Simulation summary

InSbO3 (R-3, No. 148), nanosheet, 2-layer slab by r²SCAN => hole mass (harmonic mean over directions) 2.064 m_e
GdP, thin (001)-oriented layer, approx. thickness 8 Å, Zr instead of the outermost Gd by HSE06 => largest spin moment on one atom 6.892 μB
Ti4Nb4Ir (I4/mmm, No. 139), (100) surface plane, 9.6 Å thick layer by r²SCAN+SOC (remark: doubtful: it includes the strain energy of another functional's geometry) => surface energy 2.01 J/m2
LaNiO6At (P312, No. 149), neutral Ar interstitial defect, supercell size: 27 atoms, reference: pure elements by r²SCAN => formation energy 3.21 eV
Mg2MnSe3 (Imm2, No. 44) by HSE06 (remark: not the ground state) => volume 26.2 Å³/atom
Ba2TeH2 (I4/mmm, No. 139) by LDA => elastic constant C44 21.63 GPa, Poisson's ratio (Hill average) 0.279, longitudinal speed of sound in a polycrystal 3.522 km/s, transverse speed of sound in a polycrystal 1.950 km/s, elastic Debye temperature 221.8 K
Sc4PtCu2Ga (R-3m, No. 166), Y substitutional on Sc (14-fold site), site fraction 1/16 by r²SCAN => lattice constant a 4.643 Å, lattice constant c 22.91 Å, mean distance from the doped site to its 14 nearest neighbours 3.108 Å, change in volume per atom 1.379 %
In6P5Sb (P3m1, No. 156) by M06-2X => computed widest gap near the Fermi level 2.336 eV, computed gap between filled and empty levels 2.336 eV; vs experimental value: In6P5Sb (alloy, F-43m): band gap = 1.03 eV (film, 10 K, fit to optical absorption spectrum)
WMo2Al (P42/mmc), neutral Mo-on-Al antisite, 32-atom cell, from the pure elements by HSE06 (remark: doubtful: it includes the strain energy of another functional's geometry) => formation energy 1.92 eV
ZrRh3Ge2 (P6_3/mmc, No. 194), (10-10) surface plane, 7.3 Å thick layer by HSE06 => computed band gap 0.00 eV
CdSn4Se5 (I4/m, No. 87), (100) surface plane, 4.7 Å thick layer by HSE06 => computed band gap 0.00 eV
SnPtS3Se (C2/m, No. 12), Al substitutional on Pt, site fraction 1/8 by LDA (remark: doubtful: it includes the strain energy of another functional's geometry) => substitution energy -0.80 eV
SnGe2Si5 (P3m1), Co substituting for Si (site 4 of 10), 1 in 30 by r²SCAN => density of states within about 0.4 eV of the Fermi level 0.135 states/eV per atom
Sc3AuIn2 (P4/mmm, No. 123) by PET-MAD-S 1.6 (machine-learned potential) => shear modulus (Hill average) 31.33 GPa, Young's modulus (Hill average) 81.45 GPa, elastic constant C11 97.93 GPa, elastic constant C12 40.21 GPa, elastic constant C13 61.32 GPa, elastic constant C33 91.55 GPa
NiCu3Al3 (R3m, No. 160), (11-20) surface plane, 4.0 Å thick layer by r²SCAN => density of states within about 0.2 eV of the Fermi level 0.590 states/eV per atom
Ti3MoIr2 (Cmmm) by PET-MAD-S 1.6 (machine-learned potential) => bulk modulus 186 GPa
YScIrNi (F-43m, No. 216), (110) surface plane, 9.2 Å thick layer by HISS => computed band gap 0.00 eV
Zr4Sn (Imma, No. 74), Y substitutional on Zr (11-fold site), 6.25% Y substitution by r²SCAN => density of states within about 0.4 eV of the Fermi level 1.058 states/eV per atom
MnN4H8Cl2 (C2/m) by PBEsol+DMFT => largest lasting moment of a d shell in the paramagnet 4.858 μB, largest instantaneous moment of a d shell 4.872 μB
ordered Sn0.4375Ge0.5625 (P3m1, No. 156), neutral vacancy on the Ge sublattice (site 2 of 9), supercell of 48 atoms, under germanium-rich conditions by LDA (remark: doubtful: it includes the strain energy of another functional's geometry) => formation energy 1.85 eV
Pb2SeTe (Pmn21), (100) surface, 11.4 Å film by SevenNet-l3i5 (machine-learned potential) => surface energy 0.30 J/m2
BaSrPt2Ga2 (P-3m1), La substituting for Ba, 1 in 4 by r²SCAN+SOC => density of states within about 0.4 eV of the Fermi level 0.639 states/eV per atom
CdZn3S2Se2 (P-4m2), neutral Zn vacancy (next to 4 Se), 32-atom cell by PBEsol+D3 => computed widest gap near the Fermi level 1.408 eV, computed gap between filled and empty levels 0.000 eV
Na2Nb2Se3S (P3m1, No. 156), neutral S self-interstitial, supercell size: 32 atoms, reference: pure elements by SevenNet-l3i5 (machine-learned potential) => formation energy 1.04 eV
SrNbO3 (Pnma), (100) surface, 8.5 Å film by HSE06 => work function 2.69 eV
In4GaAlSb6 (C2, No. 5) by MACE-MPA-0 (machine-learned potential) => formation energy 0.03 eV/atom
CuClI (P-1, No. 2), (100) surface plane, 12.0 Å thick layer by LDA => density of states within about 0.2 eV of the Fermi level 0.951 states/eV per atom
TaW3S3Se5 (Pm), neutral S vacancy (site 1 of 3), 24-atom cell by r²SCAN+D3(BJ) => mean outward shift of the defect site's first shell of neighbours -0.097 Å, largest shift of a host atom 0.154 Å
Zr3AlC2 MAX phase, In substitutional on Al, site fraction 1/6 by PBEsol => substitution energy -0.27 eV
FrPbBi (Imm2, No. 44), (010) surface plane, 10.8 Å thick layer by r²SCAN => ionization energy 3.43 eV
Ti2Zn5Si (Pbam, No. 55) by MACE-MPA-0 (machine-learned potential) => shear modulus (Hill average) 65.57 GPa, Young's modulus (Hill average) 166.9 GPa, Poisson's ratio (Hill average) 0.273, longitudinal speed of sound in a polycrystal 5.718 km/s, transverse speed of sound in a polycrystal 3.196 km/s, elastic Debye temperature 433.6 K
Rb2PdN2O4Cl2 (Cmce, No. 64), (001) surface plane, 11.6 Å thick layer by r²SCAN => computed smallest direct gap 2.154 eV